Computed values

According to LDA, NaFeSe2 (space group I-4m2) (remark: not the ground state) has a density of states within about 0.2 eV of the Fermi level of 0.838 states/eV per atom, a mean Fermi velocity of 2.908 10⁵ m/s and a largest spin moment on one atom of 0.000 μB.

According to HSE06, Ti1 W3 (space group Ama2) (with the lattice vectors of W3Mo) (remark: doubtful) has a density of states within about 0.2 eV of the Fermi level of 0.700 states/eV per atom.

According to vdW-DF2, Cu1 La2 Ru1 Zn4 (space group Amm2) has a density of states within about 0.2 eV of the Fermi level of 0.610 states/eV per atom.

According to LDA (VWN), VTaNb (space group P3m1) (on the lattice of TiTaNb) has a density of states within about 0.2 eV of the Fermi level of 1.665 states/eV per atom and a mean Fermi velocity of 2.882 10⁵ m/s.

According to PBEsol, Al3 Co1 Ta2 (space group R-3m) (uniaxially strained by +1% along [11-20], zero transverse strain) has a density of states within about 0.2 eV of the Fermi level of 0.793 states/eV per atom, an energy relative to the unstrained cell of 1.477 meV/atom and a uniaxial stress, positive in tension of 3.183 GPa.

According to PBEsol, Al2 Cu1 Ga1 La1 (space group I4mm) has a density of states within about 0.2 eV of the Fermi level of 0.285 states/eV per atom, a shear modulus (Hill average) of 58.58 GPa, a Young's modulus (Hill average) of 144.5 GPa, an elastic constant C11 of 159.9 GPa, an elastic constant C12 of 41.19 GPa and an elastic constant C13 of 68.00 GPa.

According to optB88-vdW, Al3 Ca3 In2 Zn1 (space group P-62m) has a density of states within about 0.2 eV of the Fermi level of 0.411 states/eV per atom.

At the PBEsol level, Mg2 Ti3 (space group R-3m) shows a density of states within about 0.2 eV of the Fermi level of 1.286 states/eV per atom, a spin polarisation near the Fermi level of -1.42 % and a largest spin moment on one atom of 0.765 μB.

At the r2SCAN+rVV10 level, Al1 In1 Ni2 (space group P6_3/mmc) shows a density of states within about 0.2 eV of the Fermi level of 0.421 states/eV per atom.

According to HSE06, Cu1 In1 Mg1 Pt1 (space group F-43m) has a density of states within about 0.2 eV of the Fermi level of 0.247 states/eV per atom, a mean Fermi velocity of 13.40 10⁵ m/s, a shear modulus (Hill average) of 34.57 GPa, a Young's modulus (Hill average) of 94.29 GPa, an elastic constant C11 of 130.1 GPa and an elastic constant C12 of 108.0 GPa.

According to r2SCAN, Al6 Ge2 Rh1 (space group P-62m) has a density of states within about 0.2 eV of the Fermi level of 0.177 states/eV per atom.

According to mBEEF, B2 nickel monoaluminide (ε_[110] = +2%, uniaxial) has a density of states within about 0.2 eV of the Fermi level of 0.399 states/eV per atom, a mean Fermi velocity of 7.293 10⁵ m/s, an energy relative to the unstrained cell of 4.353 meV/atom and a uniaxial stress, positive in tension of 5.770 GPa.

At the revTPSS level, Cu1 Rh1 Si2 Zr1 (space group I-4m2) shows a density of states within about 0.2 eV of the Fermi level of 0.460 states/eV per atom.

According to r2SCAN, Ba5 In1 (space group P4/mmm) ((100) in-plane biaxial strain of +2.4%, no out-of-plane cell relaxation) has a density of states within about 0.2 eV of the Fermi level of 1.430 states/eV per atom, an energy relative to the unstrained cell of 5.015 meV/atom and a mean in-plane stress, positive in tension of 0.591 GPa.

According to r2SCAN+SOC, Hf1 O1 S1 Ti1 (space group P-3m1) has a density of states within about 0.2 eV of the Fermi level of 0.560 states/eV per atom.

At the HSE06 level, Si1 Sn1 Sr1 Zn2 (space group I4mm) (with the lattice vectors of SrZn2GaSi) shows a density of states within about 0.2 eV of the Fermi level of 0.154 states/eV per atom.

According to r2SCAN, Au1 Ti2 V1 (space group P4/mmm) (remark: doubtful: the average over energy may be far from the value at the Fermi level itself, and can even change the other way) has a density of states within about 0.2 eV of the Fermi level of 1.016 states/eV per atom.

According to mBEEF, Nb2 Pt1 Ti1 (space group Ama2) has a density of states within about 0.2 eV of the Fermi level of 0.634 states/eV per atom.

At the HSE06 level, Ge1 Ni3 Pd3 Si2 (space group P-6) shows a density of states within about 0.2 eV of the Fermi level of 0.190 states/eV per atom.

According to optB88-vdW, Hf1 Mo2 Si2 Zr1 (space group Cm) (with the lattice vectors of HfZrTa2Si2) has a density of states within about 0.2 eV of the Fermi level of 0.651 states/eV per atom.

At the HSE06 level, Ag1 Cu2 Pd1 (space group P4/mmm) shows a density of states within about 0.2 eV of the Fermi level of 0.206 states/eV per atom.

According to r2SCAN+SOC, Pt2 Sc1 Sr1 Zn1 (space group I-4m2) has a density of states within about 0.2 eV of the Fermi level of 0.496 states/eV per atom.

At the r2SCAN level, Au2 Cu1 (space group I4/mmm) shows a density of states within about 0.2 eV of the Fermi level of 0.282 states/eV per atom, a mean Fermi velocity of 11.25 10⁵ m/s, a shear modulus (Hill average) of 25.57 GPa, a Young's modulus (Hill average) of 72.71 GPa, a Poisson's ratio (Hill average) of 0.422 and a longitudinal speed of sound in a polycrystal of 3.409 km/s.

At the PBEsol level, Al2 Hf2 Ni3 Pd1 (space group P-4m2) shows a density of states within about 0.2 eV of the Fermi level of 0.674 states/eV per atom.

According to LDA, Al1 Ca1 Zn1 (space group C2/m) has a density of states within about 0.2 eV of the Fermi level of 0.482 states/eV per atom.

According to r2SCAN, Al3 Ru4 W1 (space group I4/mmm) has a density of states within about 0.2 eV of the Fermi level of 0.298 states/eV per atom.

According to LDA, YMoB4 (space group P6/mmm) has a density of states within about 0.2 eV of the Fermi level of 0.287 states/eV per atom.

According to MS2, In2 Pd1 Rh1 (space group P4/mmm) has a density of states within about 0.2 eV of the Fermi level of 0.488 states/eV per atom and a mean Fermi velocity of 5.329 10⁵ m/s.

According to LDA, D022-Mn3Ga (ε_[001] = +2%, uniaxial) has a density of states within about 0.2 eV of the Fermi level of 0.739 states/eV per atom, a mean Fermi velocity of 2.909 10⁵ m/s, a spin polarisation near the Fermi level of -63.82 % and a largest spin moment on one atom of 3.487 μB. Measurements on unstrained Mn3Ga (I4/mmm) find an ordered moment of 3 μB (powder, for Mn, neutron diffraction).

At the HSE03 level, Al1 Cu1 Ni2 (space group P4/mmm) shows a density of states within about 0.2 eV of the Fermi level of 0.194 states/eV per atom and a mean Fermi velocity of 5.924 10⁵ m/s.

According to OFR2, Nb1 W2 (space group Cmmm) (with the lattice vectors of W2Mo) has a density of states within about 0.2 eV of the Fermi level of 0.428 states/eV per atom.

According to HSE06, Ru1 V3 (space group Pm-3n) (with the lattice vectors of V3Co) (remark: doubtful: the average over energy may be far from the value at the Fermi level itself, and can even change the other way) has a density of states within about 0.2 eV of the Fermi level of 0.540 states/eV per atom.